4H-SiC (P63mc), C on Si's site next to interstitial C, 4H polytype, charge -1, Cs symmetry, atom: one of the defect's two C, with 3 C as neighbours / DFT (r2SCAN) / Einstein wavenumber ν̃_E in the stiffest direction with the remaining atoms held fixed 1046 1/cm / single-atom vibrational frequency along the axis of intermediate stiffness with all other atoms frozen 713 1/cm / single-atom vibrational frequency in the softest direction with all other atoms frozen 567 1/cm
α-germanium monotelluride (R3m, rhombohedral), Mn in an interstitial position / DD-RSH-CAM (remark: a lower state may be missing; a further charge may be stable; this method missed its lab check) / highest stable charge state 2 e / lowest stable charge state 0.00 e
gaseous IrCp(CNMe), name: (cyclopentadienyl)(methyl isocyanide)iridium / ωB97X-D3(BJ) (remark: a ground state's spin is unsure) / ZPVE 3.590 eV
wurtzite AlN (P63mc), C on N's site next to a vacancy of N, in its lowest form at each charge / DD-r2SCAN (remark: not checked against measurements) / minimum eigenvalue of the elastic dipole tensor P(q = +1), electron chemical potential at the VBM (positive for a defect that expands the host) 6.9 eV / elastic dipole tensor, middle principal component, q = +1, E$_F$ at VBM, positive if the defect expands the lattice 7.2 eV / maximum principal elastic dipole, charge +1, E$_F$ − E$_{VBM}$ = 0 (positive for expansion) 11.1 eV
amorphous Si$_3$N$_4$ with 4.3 NH$_2$ and 4.3 NH per 100 Å² of surface, reaction [C2H3O2]* + Ru(PhEt)(Et-chd) → [C2H3O2]Ru(PhEt)* + Et-chd (Ru(PhEt)(Et-chd) = (1-ethyl-1,4-cyclohexadiene)(ethylbenzene)ruthenium) at a full inhibitor layer of acetic acid (bound by AcOH + NH2* → C2H3O2* + NH3; 4.3 per nm²), A = 1.16 nm², P = 10 Pa / transition-state theory on r2SCAN+rVV10 (remark: not checked against measurements; crowded by its periodic images; from a constrained structure, not a true saddle; its edge-sharing tetrahedra may be unusually reactive; one patch of a glass that a learned potential made; the products lie above the transition state; the slab has a lower form; with estimated vibrations) / log10(net TOF / s⁻¹) at 150 °C, without competing reactions -20.3 / log10(net TOF / s⁻¹) at 250 °C, without competing reactions -16.4 / log10(net TOF / s⁻¹) at 350 °C, without competing reactions -13.7
Sc-doped polar orthorhombic HfO$_2$ (Pca2₁) with Sc on 12.5% of cation sites and charge-compensating vacancies on 3.12% of O sites, (001) film with ε$_{xx}$ = ε$_{yy}$ = -2% in the film plane, one quasirandom Hf$_{28}$Sc$_4$O$_{62}$ supercell, monodomain, index 1 for the long axis, index 3 for the polarization direction relative to fluorite / DFT (LDA) (remark: not checked against measurements) / C44 83 GPa / C55 85 GPa / C66 127 GPa
gas-phase dissociative electron attachment e⁻ + TiCl4(NMe3) → TiCl4⁻ + NMe3 / ωB97M-V//ωB97X-D3(BJ) (remark: not checked against measurements) / thermochemical onset at 0 K -2.38 eV
Al at the coincidence interface of Cu(111) with Ta-terminated rock-salt TaN(111), one solute atom per 0.72 nm², matched at 13:9 surface cells, rotated by 13.9°, TaN strained by -2.3% and -2.3% / RPBE (remark: the same calculation in r2SCAN missed its lab check; an idealized interface, with no sites tried inside the TaN; the partner has distorted; the conductor would break within itself first) / effect of solute on work of separation, per solute atom, Rice-Wang (positive = cohesion-enhancing, negative = embrittling), TaN-side fracture surface carrying the solute 0.54 eV
bare CoSi2(111), ending in a Si-Co-Si trilayer, surface Co atom (bonded to 5 Si, and to O of the adsorbate; 0.5 Å below the adsorbate-free surface's top heavy atom) beside reacted O3 (split into 2 × O (on Si) and O (on Co and Si)), coverage 0.91 per nm² / PBEsol ΔSCF on r2SCAN+rVV10 geometries (remark: its lab check passed, but had no case like this; its calibration, in a metal, may not carry over; other products may be lower) / cobalt 2p3/2 electron binding energy below the Fermi level after calibration against a single experimental peak 778.16 eV
the Σ11 (113)[1-10] symmetric tilt grain boundary in rock-salt TaC / DFT (PBEsol) (remark: not checked against measurements) / excess energy of the grain boundary per unit area 1.833 J m-2
amorphous SiBCN network in which 8% of the atoms are hydrogen (simulation cell Si$_{28}$B$_{24}$N$_{54}$C$_8$H$_{10}$), one triplet O2 molecule, static geometry at the minimum-energy site of one simulation cell, centre 2.66 Å from the closest atom of the guest-free glass, closest contact O···H = 2.27 Å / r2SCAN+rVV10 (remark: the glass is a bond-switching model; the search can miss sites where the gas takes an electron or reacts; another electronic state may be lower; a lower site may be missing) / net Bader charge on the molecule -0.23 e / molecular spin population as a fraction of that of the isolated molecule 0.88 / guest molecule bond length 1.250 Å / max. glass-atom displacement 0.10 Å / distortion energy of the glass matrix 0.05 eV
a-InGaZnO$_4$ (low density, 5.24 g/cc), O atom (bonded to 2 In and 1 Ga; 2.83 Å from the defect) at an O vacancy holding two H (charge +2; as one H on metal and a hydroxyl; the missing O was bonded to 1 In, 1 Ga and 1 Zn; nearest metals Ga at 1.6 Å, Zn at 2.0 Å, Zn at 3.0 Å, In at 3.0 Å and In at 3.6 Å) / DFT (r2SCAN) (remark: not checked against measurements; a learned potential made the glass; without the cell's charged background, about 0.2 eV higher per unit of positive charge; with the core hole its sign may differ) / initial-state O 1s core-level shift (CLS) from the mean O binding energy in the defect-free film 0.19 eV / initial-state O 1s core-level binding energy shift relative to the same atom in the defect-free structure 0.32 eV
gas-phase dissociative ionization e⁻ + SiEt3Cl → SiEt2Cl + C2H5⁺ + 2 e⁻ / PBE0-D3(BJ)//ωB97X-D3(BJ) (remark: not checked against measurements) / thermochemical onset at 0 K 11.77 eV
Ca–Tl pair (neutral atoms, isolated), lowest state identified, spin-unrestricted SCF / scalar-relativistic r2SCAN / excess of α over β electrons at an interatomic distance of 0.3 Å 1 / excess of α over β electrons at an interatomic distance of 0.35 Å 1 / excess of α over β electrons at an interatomic distance of 0.4 Å 1 / excess of α over β electrons at an interatomic distance of 0.45 Å 1 / excess of α over β electrons at an interatomic distance of 0.5 Å 3 / excess of α over β electrons at an interatomic distance of 0.6 Å 5
PdBi (Cmc21), axes b < a < c / DFT (r2SCAN) / a 8.761 Å / length of lattice vector b 7.305 Å / lattice parameter c 10.726 Å [experiment: a = 8.707, b = 7.203, c = 10.662 Å (diffraction, on the paper's own axes)]
Si dangling bond back-bonded to two Si and one O near the HfSiO$_4$/Si(001) interface, 0.6 Å into the Si from interface 2, the lower (001) face of Si against HfSiO4, total charge 0, reaction: Si• + HF → Si-F + H / DFT (r2SCAN) (remark: one path at one site in one model; the released atom ends up bonded, not free; not checked against measurements) / ΔE‡ (forward) 1.18 eV / activation energy of the reverse reaction 1.89 eV / energy of reaction (final minus initial state) -0.72 eV